Computed values

* Ti2Ir2BiSb (space group Pm): r²SCAN shifted to the HSE06 gap refractive index at 589 nm (at 43° from a) 4.93, refractive index at 589 nm (along b) 4.95, refractive index at 589 nm (at 23° from c) 4.95
* tetragonal intermetallic Y₃Ru₂Ag (space group P4/mmm, no. 123): DFT-r2SCAN permittivity at 633 nm (ε1) -1.9, permittivity at 633 nm (ε2) 13
* monoclinic intermetallic Au₃In₂Ga₂ (space group C2/m, no. 12): DFT-r2SCAN mean Bader basin volume (Au) 24.2 Å³, mean Bader basin volume (In) 20.3 Å³, mean Bader basin volume (Ga) 16.2 Å³
* tetragonal intermetallic Mg₂Rh₂AgZn₅ (space group P4/mbm, no. 127): DFT-r2SCAN mean Bader charge (Mg) 1.57 e, mean Bader charge (Rh) -1.47 e, mean Bader charge (Ag) -0.31 e, mean Bader charge (Zn) 0.02 e
* SnGe2O6 (space group C2/c): r²SCAN shifted to the HSE06 gap refractive index at 589 nm (along b) 1.78, refractive index at 589 nm (nearly perpendicular to the ab plane) 1.78, refractive index at 589 nm (at 4° from a) 1.80
* monoclinic Ca₂InSbO₆ (space group C2/m, no. 12): DFT-HSE06 calculated least direct gap 4.01 eV, calculated band gap with spin-orbit coupling 3.86 eV, calculated least direct gap with spin-orbit coupling 4.01 eV [measured: Ca2InSbO6 (P21/c): band gap = 4.5 eV (powder, diffuse reflectance)]
* orthorhombic potassium sodium indium oxide (K₂Na₃InO₄) (space group Pnnm, no. 58): DFT-r2SCAN shear modulus 25.0 GPa, Young's modulus 64.2 GPa, Poisson ratio 0.28, density 3.28 g/cm³, hydrostatic bulk modulus 48.0 GPa, universal anisotropy index 0.24
* trigonal Ba₂Zn₂O₂TeSe (space group P3m1, no. 156): DFT-r2SCAN r2SCAN gap without the coupling 1.48 eV
* RbLiSrI4 (space group P21/m): r²SCAN+rVV10 energy above hull 29 meV/atom, cohesive energy 3.16 eV/atom, density 4.10 g/cm³, formation energy with spin-orbit coupling -1.686 eV/atom
* Cs2RbInF6 (space group Fm-3m): r²SCAN shifted to the HSE06 gap onset of direct absorption at 10 per μm 8.62 eV, direct absorption at 589 nm 0.00 per μm, efficiency of an ideal solar cell 0.5 μm thick by direct absorption 0.0 %
* monoclinic potassium iron titanium oxide (KFeTi₂O₆) (space group C2/c, no. 15): r²SCAN+U field gradient Vzz (Ti) -1.63 ×10²¹ V/m², field gradient's asymmetry (Ti) 0.94, quadrupole coupling size (Ti) 9.75 MHz, highest NQR line (Ti) 1.89 MHz
* monoclinic intermetallic Au₃Zn₇ (space group C2/m, no. 12): DFT-r2SCAN states at the Fermi level per eV per atom of its element (Au 5d) 0.051, states at the Fermi level per eV per atom of its element (Zn 3d) 0.006